DFT results

According to PET-MAD-S 1.6 (machine-learned potential), BiGa2Sb (space group P-4m2, no. 115) (ordering with P-4m2 symmetry, 33% of pairs unlike) has a volume of 30.5 Å³ per atom. According to DFT-PBEsol, CrIr4Ta8V3 (space group Pm-3m, no. 221) has a volume of 15.4 Å³ per atom. According to MACE-MPA-0 (machine-learned potential), AsIn3S3 (space group Cm, no. 8) (-2.25% (010) biaxial strain) has a volume of 28.0 Å³ per atom. At the PET-OMat-S (machine-learned potential) level, S5TaW (space group C2/c, no. 15) (at a pressure of 1.5 GPa) shows a volume of 21.5 Å³ per atom. At the OFR2 level, PdRhTi6 (space group Pm-3, no. 200) shows a volume of 15.6 Å³ per atom. At the PET-MAD-S 1.6 (machine-learned potential) level, Ge8Mo3Ti (space group Pm, no. 6) shows a volume of 15.8 Å³ per atom. At the SevenNet-l3i5 (machine-learned potential) level, GeNi3 (space group Fm-3m, no. 225) shows a volume of 11.5 Å³ per atom. According to DFT-PBEsol, CoIn2 (space group Fddd, no. 70) (+1.5% uniaxial deformation along [001]) has a volume of 17.8 Å³ per atom. When unstrained CoIn2 (Fddd) is measured, the volume is 18.46 Å³/atom (diffraction). According to hybrid DFT (HSE06), NaNbO6W (space group P-421m, no. 113) (+0.5% (001) biaxial strain) has a volume of 12.5 Å³ per atom. At the MS-PBEl level, ZnSe (space group Fm-3m) shows a volume of 19.1 Å³ per atom. In experiments on ZnSe (F-43m), the volume is 22.55 Å³/atom (diffraction). According to SevenNet-l3i5 (machine-learned potential), Al4CuMn3 (space group Pmmm, no. 47) (-1.2% (001) biaxial strain) has a volume of 12.5 Å³ per atom. At the Stillinger-Weber (force field) level, CdHg4S2Se4Zn (space group Cm, no. 8) (+3% (100) biaxial strain) shows a volume of 26.9 Å³ per atom. At the DFT (r2SCAN) level, Ta3Si (space group I-4) shows a volume of 16.8 Å³ per atom. At the DFT (r2SCAN) level, CFLaN2 (space group Cmcm, no. 63) shows a volume of 13.2 Å³ per atom. At the CHGNet 0.3.0 (machine-learned potential) level, Ba2MnO6Sr (space group Fm-3m, no. 225) shows a volume of 16.0 Å³ per atom. According to DFT-PBEsol, Fe5Pb (space group P-3m1, no. 164) (in the ferromagnetic phase) has a volume of 13.0 Å³ per atom.